Computed values

compound  space group  system  theory  remark  result  measured
Cs2TeBr3Cl3  Cm  -  DFT (PBEsol)  doubtful: it relaxed to a cell whose proportions differ from the given one's by over 8%  lowest optical phonon frequency at Γ (imaginary shown as negative) 24.78 cm-1; relative permittivity ε$_r$ (electronic contribution, averaged over directions) 3.780; n$_∞$ (orientational average) 1.944  -
BiLaRb$_2$S$_4$  P2/m  -  DFT (PBEsol)  without LO-TO splitting  highest-frequency Γ mode without LO–TO splitting 253 cm-1  -
Ag$_2$Ga$_2$Y  Fmmm  -  hybrid DFT (HSE06)  -  calculated bandgap energy 0.0 eV  -
Sc6Sn2C  Fm-3m  -  HSE12  without LO-TO splitting  highest-frequency Γ mode without LO–TO splitting 513 cm-1  -
GeZr$_2$  I4/mcm  -  PET-MAD-S 1.6 (machine-learned potential)  -  C$_{44}$ 77.92 GPa; Poisson's ratio (Voigt–Reuss–Hill average) 0.255; polycrystalline longitudinal elastic wave velocity v$_l$ 5.362 km/s; S-wave velocity of the polycrystalline material 3.074 km/s; θ$_D$ from the mean sound velocity 373.4 K  -
F$_3$K$_3$O$_3$W  R3  -  CHGNet 0.3.0 (machine-learned potential)  without LO-TO splitting  highest-frequency Γ mode without LO–TO splitting 859 cm-1  -
C$_3$MoN$_3$Ti$_5$  P3m1  -  r2SCAN+SOC  -  average volume per atom 10 Å³ per atom  -
AgLiCdSiS4  I-4  -  AK13  -  electron band mass 0.44 m₀  -
Nb5W3  P4/mmm  -  PET-OMAD-S (machine-learned potential)  -  ΔH$_f$ 0.0 eV atom⁻¹  -
LiYS2  I41/amd  -0.8% biaxial strain in the (001) plane  hybrid DFT (HSE06)  -  calculated bandgap energy 3.0 eV  -
Mg$_2$N$_2$Zr  P-3m1  -  hybrid DFT (HSE06)  without LO-TO splitting  highest-frequency Γ mode without LO–TO splitting 528 cm-1  -
ThNF  R-3m  +0.75% biaxial strain in the (0001) plane  hybrid DFT (HSE06)  -  calculated minimum vertical band gap 3.282 eV; energy relative to the unstrained structure 1.512 meV per atom; direction-averaged in-plane stress σ$_{ip}$ (positive for tension) 2.043 GPa  unstrained ThNF (R-3m): band gap 3.0 eV (approximate experimental value)